Computed values

* perovskite GaNdO₃: r²SCAN0 (remark: 4f levels left out) theoretical direct gap Eg^dir 7.18 eV; vs observed: smallest direct gap 6.29 eV (generalized ellipsometry)
* CsSc(SeO3)2 (Pnma): GGA-PBEsol theoretical direct gap Eg^dir 4.29 eV; vs observed: optical gap 5.2 eV (298 K, UV-vis diffuse reflectance)
* chalcostibite CuSbS₂, r2SCAN+rVV10 optimized structure: DD-RSH-CAM with spin-orbit coupling theoretical direct gap Eg^dir 1.79 eV; vs observed: smallest direct gap 1.41 eV (orthorhombic chalcostibite, powder, UV-VIS-NIR diffuse reflectance)
* Sc₂ZnS₄ thiospinel, with r2SCAN cell and atomic positions: B3LYP theoretical direct gap Eg^dir 1.94 eV; vs observed: optical gap 2.1 eV (at 300 K, by optical measurement)
* wurtzite-derived Zn₂PN₃, with r2SCAN cell and atomic positions: an optimally tuned hybrid with spin-orbit coupling theoretical direct gap Eg^dir 5.47 eV
* zinc-blende GaAs (F-43m), on the r2SCAN structure: HSE06 with spin-orbit coupling theoretical direct gap Eg^dir 1.24 eV; vs observed: band gap 1.42 eV (zincblende, 300 K, spectroscopic ellipsometry)
* tolbachite (CuCl₂): r²SCANh theoretical direct gap Eg^dir 2.45 eV
* wolframite TaInO₄: r²SCAN theoretical direct gap Eg^dir 4.43 eV
* rhombohedral InNaSe₂ (#166), with r2SCAN cell and atomic positions: G0W0@r²SCAN, plus r²SCAN's shift by spin-orbit coupling theoretical direct gap Eg^dir 2.34 eV
* sulvanite NbCu₃Se₄ (#215): HSEsol theoretical direct gap Eg^dir 2.77 eV; vs observed: smallest direct gap 2.45 eV (powder, optical absorption)
* orthorhombic KInTe₂O₆ (#62), with r2SCAN cell and atomic positions: G0W0@r²SCAN theoretical direct gap Eg^dir 5.04 eV
* orthorhombic PbTlI₃ (#63), r2SCAN+rVV10 optimized structure: G0W0@r²SCAN theoretical direct gap Eg^dir 3.36 eV; vs observed: optical gap 2.17 eV (at an unstated temperature, by optical absorption, on a single crystal)
* Pb5Ge3O11 (P3): r²SCAN theoretical direct gap Eg^dir 2.88 eV; vs observed: band gap 3.2 eV (single crystal, approximate)
* trigonal Cs₃Sb₂I₉ (#164): rVV10 theoretical direct gap Eg^dir 1.35 eV
* spinel CdCr2O4 (Fd-3m): B3LYP theoretical direct gap Eg^dir 4.30 eV
* monoclinic Ga2S3 (Cc): GGA-PBEsol theoretical direct gap Eg^dir 1.76 eV; vs observed: band gap 3.05 eV (monoclinic, single crystal, 300 K, thermoreflectance)